Computed values

r2SCAN shifted to the HSE06 gap predicts that monoclinic KLi₂Sb₃S₆ (C2/m) has a principal refractive index at 589 nm (28° from a) of 2.99, an index of refraction along b at a wavelength of 589 nm of 3.49 and a principal refractive index at 589 nm (axis inclined 39° to c) of 3.64. r2SCAN meta-GGA gives tetragonal CaTi₂Pt₂ (I4/mmm) an atomic volume of 20 A^3/atom. r2SCAN meta-GGA predicts that V3W2Cr (Cmmm) (remark: With all its spins parallel, the crystal lies 30 meV per spin above this order in r2SCAN, which is far less than in the model. So its spins don't follow the model, and none of these values can be relied on) has a mean local plus induced spin moment per Cr atom of 1.71 μ_B. r2SCAN shifted to the HSE06 gap predicts that monoclinic CaCuSbSe₃ (P2₁/m) has a calculated absorption edge offset above E_g of 0.44 eV, a threshold energy for direct absorption of 10 per micrometer of 2.41 eV, a direct absorption coefficient at 589 nm of 5.0 per μm and a η_max of an ideal 0.5 μm thick solar cell (direct transitions only) of 19.3 %. r2SCAN+rVV10 predicts that C24H36F3NO2 (P1) has a stiffness coefficient c11 of 16.0 GPa, a stiffness coefficient c12 of 7.4 GPa, a stiffness coefficient c13 of 8.3 GPa, a stiffness coefficient c22 of 17.7 GPa, a stiffness coefficient c23 of 7.7 GPa and a stiffness coefficient c33 of 20.0 GPa. r2SCAN meta-GGA gives tetragonal ScCu₅Sn₂ (P4/mmm) a shear modulus of elasticity of 35.2 GPa, a Young's modulus E of 95.6 GPa, a ν of 0.36, a mass density of 8.13 g/cm3, a bulk modulus of 113 GPa and a universal anisotropy index (5G_V/G_R + K_V/K_R − 6) of 2.3. r2SCAN meta-GGA predicts that LaCuGa (Pnma) has a ρ × λ (worst axis) of 26.8 ×10⁻¹⁶ Ω m². In experiments on NbF5 (C2/m), the volume is 14.72 Å³/atom (diffraction). r2SCAN+rVV10 gives orthorhombic NbF₅ (Pmc2₁) an atomic volume of 16 A^3/atom. r2SCAN meta-GGA predicts that rhombohedral LaRhIr₂ (R-3m) has a number of electrons in occupied 5d states per Ir atom of 7.9 and an occupied Ir 5d band center relative to the Fermi level of -2.89 eV. r2SCAN meta-GGA gives orthorhombic Ta₃Nb₃W₂ (Pmmm) a closest Nb–Nb contact distance of 2.81 angstrom, a minimum Ta–Nb interatomic distance of 2.82 angstrom and a minimum Ta–W interatomic distance of 2.82 angstrom. r2SCAN+rVV10 predicts that orthorhombic LuSCl (Pmmn) has an E_above_hull of 0.0 meV/atom, an atomization energy per atom of 5.47 eV atom⁻¹ and a mass density of 5.35 g/cm3. HSE06 hybrid DFT predicts that hexagonal La₃AlTiS₇ (P6₃) has a calculated minimum direct band gap of 1.30 eV.